Computed values

C15 Co2Nb (+2% uniaxial deformation along [111]) was studied in PBEsol, where its density of states within about 0.2 eV of the Fermi energy equals 1.588 states/eV per atom, its energy difference ΔE with respect to the unstrained lattice equals 5.541 meV/atom and its uniaxial tensile stress (negative in compression) equals 6.997 GPa.
Within r2SCAN, BrCl5MnRb2 [I4mm] is found to have an enthalpy of formation of -1.71 eV/atom.
Measurements on CdO (rocksalt, Fm-3m) find a highest zone-centre phonon of 262 cm⁻¹ (infrared measurements). CdO [F-43m] was studied in r2SCAN (remark: without LO-TO splitting), where its highest phonon wavenumber at q = 0 (without LO–TO splitting) equals 343 cm-1.
H4PdSr [Immm] was studied in LDA, where its calculated electronic band gap equals 1.07 eV.